First-principles data

Task: estimate the HSEsol result for a (11-20) slab of LuBiO2 [R-3m, No. 166] (3.4 Å thick film).
Answer: computed minimum direct energy gap 0.420 eV

Q: What does sX-LDA give for CsMgI3 [P63/mmc, No. 194]?
A: The computed minimum direct energy gap is 3.704 eV.
As measured, it has a band gap of 4.8 eV (CsNiCl3 type, approximate value).

Q: What does HISS give for a (010) film of NaGaO2 (thickness ≈ 7 Å)?
A: The computed minimum direct energy gap is 4.901 eV.

Task: estimate the HSE06 result for a (001) slab of LaGaSe2 [Cmcm, No. 63] (8.4 Å thick film) (remark: doubtful: the gap is so narrow that the bands may be crossed or inverted).
Answer: computed minimum direct energy gap 0.127 eV

Task: estimate the TASK result for a (100) slab of YbCoO3 [Pnma, No. 62] (10.8 Å thick film) (remark: 4f levels left out).
Answer: computed minimum direct energy gap 0.682 eV

Task: estimate the r2SCAN result for a (11-20) slab of BeCd3S2Te2 [R3m, No. 160] (8.4 Å thick film).
Answer: computed minimum direct energy gap 1.994 eV

Task: estimate the WC result for the (100) surface of KTlCu2Cl4 [I222] (11.0 Å film).
Answer: computed minimum direct energy gap 2.681 eV

Q: What does PBEsol give for a (100) film of HgZnS2 (ca. 10 Å thick, in the ordered crystal's own setting, outermost S sites occupied by Te)?
A: The computed minimum direct energy gap is 1.229 eV.

Task: estimate the HSE06 result for a (010) slab of Sn2Ge3S2Se3 [Cm, No. 8] (7.9 Å thick film).
Answer: computed minimum direct energy gap 1.396 eV

Task: estimate the TM result for PtSSe [Pm, No. 6].
Answer: computed minimum direct energy gap 0.661 eV

Q: What does HISS give for CsAlCl4 [Pnma, No. 62]?
A: The computed minimum direct energy gap is 7.564 eV.

Q: What does HSE06 give for a (001) slab of PtBiS [P213, No. 198] (12.6 Å thick film) (remark: doubtful)?
A: The computed minimum direct energy gap is 0.403 eV.

Task: estimate the LDA result for a (001) film of BiF2Cl (ca. 14 Å thick, in the ordered crystal's own setting, outermost F sites occupied by H).
Answer: computed minimum direct energy gap 2.326 eV

Q: What does TASK give for the (100) surface of Cd2ZnSeTe2 [I-4m2] (8.8 Å film)?
A: The computed minimum direct energy gap is 2.496 eV.

Q: What does PBE0@PBE give for a (11-20) slab of K4HgP2 [R-3m, No. 166] (5.6 Å thick film)?
A: The computed minimum direct energy gap is 1.778 eV.

Task: estimate the HSE06 result for a (001) slab of Sr2SnS3 [C2/c, No. 15] (7.9 Å thick film).
Answer: computed minimum direct energy gap 2.730 eV

Task: estimate the HSE06 result for a (001) slab of MgPb6S7 [C2/m, No. 12] (9.1 Å thick film).
Answer: computed minimum direct energy gap 2.018 eV

Task: estimate the WC result for the (110) surface of KTlSe3 [Cmc21] (6.0 Å film).
Answer: computed minimum direct energy gap 1.639 eV

Q: What does HISS give for a (001) slab of KAs [P212121, No. 19] (11.5 Å thick film)?
A: The computed minimum direct energy gap is 1.482 eV.

Q: What does rVV10 give for Mg2Pb3S3Se2 [R3m, No. 160]?
A: The computed minimum direct energy gap is 0.821 eV.

Task: estimate the HISS result for a (11-20) slab of Ba2AuN [R3m, No. 160] (7.9 Å thick film).
Answer: computed minimum direct energy gap 1.505 eV

Q: What does HSE06 give for a (100) slab of BeZn4Se3Te2 [Imm2, No. 44] (8.1 Å thick film)?
A: The computed minimum direct energy gap is 2.619 eV.

Task: estimate the HISS+SOC result for a (101) slab of Cs2TeCl4I2 [I4/mmm, No. 139] (6.3 Å thick film).
Answer: computed minimum direct energy gap 2.994 eV

Task: estimate the HISS result for Mg3ZnO4 [Imm2].
Answer: computed minimum direct energy gap 5.533 eV

Task: estimate the mBEEF result for the (110) surface of GaAl2P3 [C2221] (15.5 Å film).
Answer: computed minimum direct energy gap 1.563 eV

Task: estimate the HSE06 result for a (001) slab of ZrSnO4 [C2/c, No. 15] (5.7 Å thick film).
Answer: computed minimum direct energy gap 3.749 eV

Task: estimate the PBEsol result for a (11-20) film of SrHgO2 (about 12 Å thick, with Cd for the outermost Hg).
Answer: computed minimum direct energy gap 2.342 eV

Q: What does LDA give for CaHgBr2 [R-3m]?
A: The computed minimum direct energy gap is 3.384 eV.

Q: What does r2SCAN give for a (11-20) slab of CdZn3S2Te2 [P3m1, No. 156] (8.3 Å thick film)?
A: The computed minimum direct energy gap is 2.150 eV.

Task: estimate the HSE06 result for a sheet of BiSbTe3 [R3m, No. 160] (1-layer).
Answer: computed minimum direct energy gap 1.388 eV

Q: What does HSE06 give for the (010) surface of LaO2 [C2/m] (10.2 Å film)?
A: The computed minimum direct energy gap is 3.701 eV.

Q: What does r2SCAN give for a (110) slab of Cd2ZnSe3 [Cmc21, No. 36] (12.3 Å thick film)?
A: The computed minimum direct energy gap is 1.845 eV.
Measurements on bulk Cd2ZnSe3 (alloy, P63mc) find a band gap of 1.99 eV (295 K, photoluminescence).